We ran B3LYP on scheelite SrWO4 [I41/a] (on the r2SCAN structure) and found that its calculated least direct gap is 6.37 eV.
In experiments on MgNb2O6 (Pbcn), the optical gap is 4.2 eV (single crystal, 15 K, optical absorption edge). We ran PBE+D3 on columbite MgNb2O6 and found that its calculated least direct gap is 3.67 eV.
Experiment gives CsBr (Pm-3m) a band gap of 7.3 eV. We ran vdW-DF-cx on B2 CsBr and found that its calculated least direct gap is 4.60 eV.
Experimentally, Cu3SbSe4 (I-42m) has a band gap of 0.3 eV (direct, approximate). When permingeatite (Cu3SbSe4) is calculated with PBE0, the calculated least direct gap is 0.89 eV.